crystal	space group	system	lab value	theory	result
LuCuO2	R-3m	electrons	-	r2SCAN with spin–orbit coupling	thermoelectric power at 300 K and a carrier density of 1e+18 cm⁻³ -452 μV/K; thermoelectric power at 300 K and a carrier density of 1e+19 cm⁻³ -258 μV/K; thermoelectric power at 300 K and a carrier density of 1e+20 cm⁻³ -99 μV/K; thermoelectric power at 300 K and a carrier density of 1e+21 cm⁻³ -56 μV/K
Na2CrF4	#14	at a temperature of 300 K	-	r2SCAN+U	cubic force at classical thermal amplitudes (% of harmonic) 25; % of heat-carrying phonon scattering from 4ph processes 19; percentage contribution of tunneling to thermal conductivity 27
Sr2WN3	P-1	at 300 K	-	DFT-r2SCAN	frequency at 50% cumulative lattice thermal conductivity 52 cm^-1; frequency at 90% cumulative lattice thermal conductivity 146 cm^-1
Sr2Ca2As2O	#139	conduction-band electrons	-	HSE06 with spin–orbit coupling	thermoelectric power at 900 K and a carrier density of 1e+18 cm⁻³ -498 μV/K; thermoelectric power at 900 K and a carrier density of 1e+19 cm⁻³ -303 μV/K; thermoelectric power at 900 K and a carrier density of 1e+20 cm⁻³ -132 μV/K
CaMn2As2	#164	-	Debye temperature 297 K (trigonal CaAl2Si2-type, single crystal, calorimetric, heat capacity)	DFT-r2SCAN	highest phonon frequency ω_max 261 cm^-1; highest LO phonon frequency at Γ 261 cm^-1; arithmetic mean of the phonon frequencies 163 cm^-1; Debye temperature θD from the average phonon frequency 313 K; widest gap in the phonon density of states 0 cm^-1; ZPE 30.3 meV atom⁻¹
CaSi7N10	Pc	-	-	DFT-r2SCAN	dNN(Si–N) 1.66 Å; dNN(Ca–N) 2.41 Å
In2TiO5	#63	-	-	DFT-r2SCAN	vibrational free energy at 50 K 64 meV atom⁻¹; vibrational free energy at 100 K 62 meV atom⁻¹; vibrational free energy at 200 K 53 meV atom⁻¹; vibrational free energy at 298 K 36 meV atom⁻¹; vibrational free energy at 600 K -53 meV atom⁻¹; vibrational free energy at 1000 K -227 meV atom⁻¹
LiHgPO4	#113	at a temperature of 600 K	-	r2SCAN+rVV10	grain-interior phonon thermal conductivity parallel to a at 100 nm grain size 2.4 W/m-K; intragranular κ_lat along the b axis (grain size 100 nm) 2.4 W/m-K; lattice contribution to the thermal conductivity along c within one grain of size 100 nm 0.83 W/m-K
BiSnBS4	#4	hole-type charge carriers	-	HSE06 with spin–orbit coupling	peak thermoelectric power factor per relaxation time at 300 K 7.1 ×10¹⁰ W/(m K² s); peak thermoelectric power factor per relaxation time at 600 K 14 ×10¹⁰ W/(m K² s); peak thermoelectric power factor per relaxation time at 900 K 21 ×10¹⁰ W/(m K² s)
Li3LaAs2	#164	-	-	DFT-r2SCAN	average Li vibrational frequency ωav 315 cm^-1; average La vibrational frequency ωav 106 cm^-1; average As vibrational frequency ωav 135 cm^-1
AgV2O6	P-1	-	-	DFT-r2SCAN	average Ag vibrational frequency ωav 142 cm^-1; average V vibrational frequency ωav 351 cm^-1; average O vibrational frequency ωav 432 cm^-1
pyrochlore Nd2Tc2O7	-	-	-	DFT-r2SCAN	highest phonon frequency ω_max 721 cm^-1; arithmetic mean of the phonon frequencies 337 cm^-1; Debye temperature θD from the average phonon frequency 646 K; widest gap in the phonon density of states 49 cm^-1; ZPE 62.6 meV atom⁻¹; specific heat at constant volume at 298 K 0.361 J/(g K)